GGA-PBEsol predicts that B2 RuSc has an E_form of -0.49 eV/atom. Experimentally, it has a formation enthalpy of -89 kJ/mol (powder, direct synthesis calorimetry).
r²SCAN gives Ba8O2Pt in C2/m, #12 an E_form of -1.21 eV/atom.
r²SCAN gives HfN6Zr4 in C2/m, #12 an E_form of -1.85 eV/atom.
r²SCAN gives InO64Sc31Sr16 in Cm, #8 an E_form of -3.57 eV/atom.
r2SCAN+U gives Ti2VO4 in P-1 an E_form of -2.73 eV/atom.
r²SCAN predicts that Y2ThCo in Pnma has an E_form of -0.11 eV/atom.
r²SCAN gives Al6MgO10 in Cm, #8 an E_form of -3.25 eV/atom.
r²SCAN gives C2SY2 in C2/c, #15 an E_form of -1.18 eV/atom.
r²SCAN gives O48Ru15SbY16 in P-1, #2 an E_form of -2.44 eV/atom.
r²SCAN predicts that Ni4YZn8 in I4/mmm, #139 has an E_form of -0.31 eV/atom.
r²SCAN gives LaNiSi in I4_1md, #109 (spin-paired calculation) an E_form of -0.73 eV/atom.
r2SCAN+rVV10 predicts that orthorhombic F2Sn has an E_form of -2.43 eV/atom. In experiments on F2Sn (C2/c), the formation enthalpy is -648.5 kJ/mol (298.15 K).
r²SCAN predicts that AlLi4O6Sb in C2, #5 has an E_form of -2.35 eV/atom.
r²SCAN gives CaAl2Si2 in P-3m1 an E_form of -0.36 eV/atom.
r²SCAN gives InNi4Zr in F-43m, #216 an E_form of -0.38 eV/atom.
r2SCAN+rVV10 predicts that Bi14Te13Se8 in R-3 has an E_form of -0.34 eV/atom.
r²SCAN gives OSi24V40 in C2/m, #12 (spin-paired calculation) an E_form of -0.63 eV/atom.
r2SCAN+U gives ordered Sr1.875Ca0.125CuIrO6 in I-4, #82 an E_form of -1.90 eV/atom.
r2SCANh gives ordered Ga1.875Al0.125MoO6 in Fmm2, #42 an E_form of -2.04 eV/atom.
r²SCAN predicts that NiGeO3 in R-3 has an E_form of -1.57 eV/atom.
r²SCAN predicts that C6In3Zr4 in P6_3/mmc, #194 has an E_form of -0.14 eV/atom.
r2SCAN+rVV10 predicts that Tl2Te5 in C2/m has an E_form of -0.15 eV/atom.
r²SCAN gives As2Na2OTi2 in I4/mmm, #139 an E_form of -1.44 eV/atom.
HSEsol gives ordered AgIn0.9375Al0.0625SeS in C2, #5 an E_form of -0.56 eV/atom.
r²SCAN predicts that Cl2CuSe6 in P-1, #2 has an E_form of -0.22 eV/atom.
r²SCAN gives B19 Mg0.5Cd0.5 an E_form of -0.10 eV/atom. When it is measured, the formation enthalpy is -16.7 kJ/mol for MgCd (298 K).
r²SCAN predicts that FO3SeTb in P2_1/m, #11 has an E_form of -2.58 eV/atom.
r2SCAN+rVV10 predicts that TlSbTe2 in R-3m has an E_form of -0.24 eV/atom.
r2SCAN+rVV10 predicts that Ba2S4Ta in I4/mmm, #139 has an E_form of -1.94 eV/atom.
r2SCAN+rVV10 gives La2Mg2Sb3 in R-3m, #166 an E_form of -1.08 eV/atom.
r2SCAN+rVV10 gives ordered HfSe1.5S1.5 in Pm, #6 an E_form of -1.25 eV/atom.
HSE gives cadmium ferrite (CdFe2O4) an E_form of -1.55 eV/atom. Experiment gives it a formation enthalpy of -1065 kJ/mol (298 K).